First-principles data

With PET-MAD-S 1.6+D3(BJ) (machine-learned potential), we obtain for monoclinic Rb2WO4 [No. 12] (under biaxial strain of +2.25% in the (001) plane) a volume per atom of 20.6 A^3/atom. Experiment gives unstrained Rb2WO4 (C2/m) a volume of 20.38 Å³/atom (diffraction).

Calculations on GaAs with GGA-PBE yield a volume per atom of 23.7 A^3/atom. In experiments on it, the volume is 22.59 Å³/atom (diffraction).

Calculations on orthorhombic CuBiTeSe [No. 26] (under biaxial strain of +3% in the (100) plane) with PET-OMat-S (machine-learned potential) yield a volume per atom of 29.9 A^3/atom.

With MACE-MPA-0 (machine-learned potential), we obtain for CoNiGeSi [P21/m] (+2.25% uniaxial strain along [001]) a volume per atom of 12.7 A^3/atom.

Calculations on hexagonal-diamond Ge (under biaxial strain of +3.6% in the (10-10) plane) with r²SCAN yield a volume per atom of 24.2 A^3/atom. In the lab, unstrained Ge (Fd-3m) shows a volume of 22.64 Å³/atom (298 K, diffraction).

With GGA-PBEsol, we obtain for tetragonal MgScSe2I [No. 119] (at 4.5 GPa) a volume per atom of 26.4 A^3/atom.

Calculations on Sn4STe7 [P3m1] with rev-vdW-DF2 yield a volume per atom of 30.8 A^3/atom.

With SevenNet-l3i5 (machine-learned potential), we obtain for 24R-SiC [No. 160] (at 6 GPa) a volume per atom of 10.2 A^3/atom. Experimentally, SiC (24-layer polytype, R3m) at ambient pressure has a volume of 10.37 Å³/atom (diffraction).

With GGA-PBEsol, we obtain for orthorhombic ordered VSn0.5Ge0.5H [No. 25] a volume per atom of 11.4 A^3/atom.

Calculations on L12 FePt3 [No. 221] with WC (remark: not the ground state) yield a volume per atom of 14.4 A^3/atom. Measurements on it find a volume of 14.42 Å³/atom (diffraction).

Calculations on YCrO3 [Pnma] (-1.5% biaxial strain in the (001) plane) with PET-OMat-S (machine-learned potential) (remark: not the ground state) yield a volume per atom of 11.2 A^3/atom.

Calculations on tetragonal ordered In0.8Ga0.2Bi [No. 119] with PET-OMAD-S (machine-learned potential) yield a volume per atom of 36.6 A^3/atom.

With GGA-PBEsol, we obtain for In2Ga2Al3P7 [I-4m2] a volume per atom of 21.7 A^3/atom.

With PET-MAD-S 1.6 (machine-learned potential), we obtain for TaNb5N6 [C2/m] a volume per atom of 10.8 A^3/atom.

With GGA-PBE, we obtain for TiMoAl4 [F222] a volume per atom of 16.0 A^3/atom.

Calculations on rhombohedral Ge2C3 [No. 160] with rVV10 yield a volume per atom of 11.7 A^3/atom.

With vdW-DF, we obtain for tetragonal ordered Ge0.75Si0.25 [No. 115] a volume per atom of 24.5 A^3/atom.

With MACE-MPA-0 (machine-learned potential), we obtain for MnP-type PtSi (under biaxial strain of -1.5% in the (010) plane) a volume per atom of 15.0 A^3/atom. Measurements on unstrained PtSi (Pnma) find a volume of 14.95 Å³/atom (diffraction).

Calculations on Si2C [P3m1] (at 2 GPa) with MEAM (force field) yield a volume per atom of 12.6 A^3/atom.

Calculations on Y3AlN4 [I4/mmm] (Immm order with 50% unlike pairs) with PET-MAD-S 1.6 (machine-learned potential) yield a volume per atom of 13.7 A^3/atom.

Calculations on B2NP [P3m1] (+1% uniaxial strain along [0001]) with PET-OMat-S (machine-learned potential) yield a volume per atom of 8.9 A^3/atom.

Calculations on monoclinic ordered Ge0.5Si0.5O2 [No. 5] (at 9 GPa) with rigid-ion Morse (force field) yield a volume per atom of 12.9 A^3/atom.

Calculations on monoclinic Sn4Si3C [No. 6] with GFN1-xTB (tight binding) yield a volume per atom of 19.1 A^3/atom.

With GGA-PBEsol, we obtain for orthorhombic HfNbTi2Si4 [No. 47] a volume per atom of 15.2 A^3/atom.

With r2SCAN+rVV10, we obtain for trigonal ZrPCl [No. 156] (under biaxial strain of +2.4% in the (0001) plane) a volume per atom of 24.8 A^3/atom.

With PET-OMat-S (machine-learned potential), we obtain for orthorhombic ordered Sc0.4In0.2Al0.4N [No. 71] (under uniaxial strain of +3% in the [100] direction) a volume per atom of 10.9 A^3/atom.

Calculations on monoclinic Pt5Pd3Si8 [No. 6] with GGA-PBEsol yield a volume per atom of 14.8 A^3/atom.

With TPSS, we obtain for rhombohedral SnRuAs2 [No. 160] (at 2 GPa) a volume per atom of 23.7 A^3/atom.

Calculations on PdPtNi2 [Pmm2] with GGA-PBE yield a volume per atom of 13.3 A^3/atom.

Calculations on tetragonal Si2CGe [No. 122] (under biaxial strain of +1.5% in the (100) plane) with r²SCAN yield a volume per atom of 15.2 A^3/atom.

Calculations on tetragonal TaMoC2 [No. 123] with GGA-PBE yield a volume per atom of 10.8 A^3/atom.

Calculations on monoclinic CdMnS2 [No. 8] with GGA-PBEsol yield a volume per atom of 22.3 A^3/atom.